DFT results

With r²SCAN+rVV10, we obtain for BiSnO2Br (No. 107) a V/N of 19.8 Å³/atom.

Calculations on wurtzite GaP (No. 186) with DFT-HSE06 yield a V/N of 20.4 Å³/atom. When GaP (F-43m) is measured, the volume is 20.24 Å³/atom (diffraction).

Calculations on NiRh3Al3 (No. 148) with DFT-r2SCAN yield a V/N of 12.9 Å³/atom.

With r²SCAN+rVV10, we obtain for RbAcGeSe4 (P21) an E_f of -1.42 eV/atom.

With DFT-PBE, we obtain for Fe2MnGa (Fm-3m) an E_f of -0.07 eV/atom.

Calculations on CsI (No. 194) with DFT-PBE yield a mass density of 1.33 g/cm^3, an energy above the convex hull of competing phases of 113 meV/atom and a cohesive energy of the solid of 2.47 eV/atom. When CsI (CsCl type, Pm-3m) is measured, the density is 4.51 g/cm³. When CsI (Pm-3m) is measured, the cohesive energy is 2.7 eV per atom (from formation heats).

Calculations on V2ReO6 (P-31m) with DFT-r2SCAN yield a mass density of 7.07 g/cm^3, an energy above the convex hull of competing phases of 39 meV/atom, a cohesive energy of the solid of 6.04 eV/atom and a DOS(EF) of 0.37 per eV per atom.

Calculations on Ta5PdSi2 (No. 140) with DFT-r2SCAN yield a calculated Eg of 0.00 eV.

With DFT-HSE06, we obtain for TlGa4AsP4 (P1) a calculated Eg of 1.81 eV.

With DFT-r2SCAN, we obtain for GdCu2I5 (No. 87) a mass density of 5.43 g/cm^3, an energy above the convex hull of competing phases of 66 meV/atom and a cohesive energy of the solid of 3.11 eV/atom.

With r²SCAN+rVV10, we obtain for CsCrOF2 (No. 63) a largest local moment of 2.24 μ_B, a magnetisation μ0M of 0.00 T and a FM stabilisation energy against the most favourable competing order of -112 meV per magnetic atom.

With r²SCAN+rVV10, we obtain for TlSnF3 (R3m) a magnetization M of 0.00 μ_B/atom.

With r²SCAN+rVV10, we obtain for Gd3CBr3 (No. 214) a mass density of 7.15 g/cm^3, an energy above the convex hull of competing phases of 7 meV/atom, a cohesive energy of the solid of 5.09 eV/atom and a DOS(EF) of 0.31 per eV per atom.

Calculations on CsLiHgS2 (No. 119) with DFT-HSE06 yield a calculated Eg (direct) of 2.22 eV.

With r²SCAN+rVV10, we obtain for Ca7SiSb2O2 (I4/mmm) a V/N of 23.2 Å³/atom.

Calculations on FeO2 (I-4) with r²SCAN+U yield an E_f of -0.94 eV/atom.